DFT results

GFN1-xTB (tight binding) predicts that a free-standing 2D crystal of WZrS4 (uniaxial strain εyy = +0.5%, y in-plane and ⊥ shortest lattice vector) has a strain energy of 0.063 meV per atom and a 2D uniaxial stress σ (positive in tension) of 0.304 N/m.
DFT-PBE gives K4Cd2CS2 [No. 123] (external pressure of 0.5 GPa) a ΔV/V0 of -2.522 %.
DFT-PBEsol predicts that CuAlS2 [P63/mmc] has a volume of 18.2 Å^3/atom. In experiments on CuAlS2 (I-42d), the volume is 18.38 Å³/atom (diffraction).
PET-OMat-S (machine-learned potential) gives Fe5Ni3Pt2 [No. 166] a formation energy per atom of 0.03 eV atom⁻¹.
vdW-DF-C09 predicts that CrBr2 [No. 136] has a net magnetic moment μ of 1.33 Bohr magnetons per atom.
RPBE gives Ba2LaNbO6 [No. 12] (+1% (001) biaxial strain) a CBM effective mass of 0.77 m₀.
DFT-PBEsol predicts that LiNbO3 [No. 14] (uniaxial [100] strain of -2.25%) has a strain energy of 1.082 meV per atom and a stress along the uniaxial loading direction (positive for tension) of -1.272 GPa.
DFT-PBE gives L10 AuCu [No. 123] (-1% (001) biaxial strain) (remark: doubtful: the k-mesh, or the interpolation on it, may be too coarse) a strain energy of 0.919 meV per atom and a mean in-plane stress (negative in compression) of -0.839 GPa.
DFT-PBEsol gives NbRuSi [F-43m] a lowest ω_opt(Γ) (< 0 if imaginary) of 203.2 cm^-1.
DFT-PBE gives VIrS4 [No. 14] (external pressure of 5 GPa) a volume of 15.3 Å^3/atom.
GFN1-xTB (tight binding) gives PbGeSi14 [No. 111] a lowest ω_opt(Γ) (< 0 if imaginary) of 54.28 cm^-1.
PBE+D3(BJ) gives SnO [No. 31] (uniaxial strain ∥ [001]: +1%, transverse dimensions constant) a mean nearest-neighbor separation of 2.153 Å, a minimum first-shell coordination distance d_min of O of 2.153 Å and a distance from oxygen to the furthest atom in its first coordination sphere of 2.167 Å.
DFT-PBE gives BaCuOF [No. 129] a lattice parameter a of 3.852 Å, a unit cell dimension c of 8.633 Å, a ρ of 6.115 g/cm^3 and a mean nearest-neighbor separation of 2.419 Å.
GW (G₀W₀@PBE) predicts that rhombohedral BaTiO3 (uniaxial [0001] strain of -1%) has a calculated energy gap of 4.19 eV. Experimentally, unstrained BaTiO3 (P4mm) has a band gap of 3.25 eV.
revPBE gives GeC [No. 187] (remark: doubtful) a DOS within ~0.2 eV of EF of 0.382 states/eV per atom.
DFT-PBEsol gives Fe2C [No. 58] (-1.5% (100) biaxial strain) a distance from carbon to the furthest atom in its first coordination sphere of 1.918 Å and a strain perpendicular to the (100) plane of 1.621 %.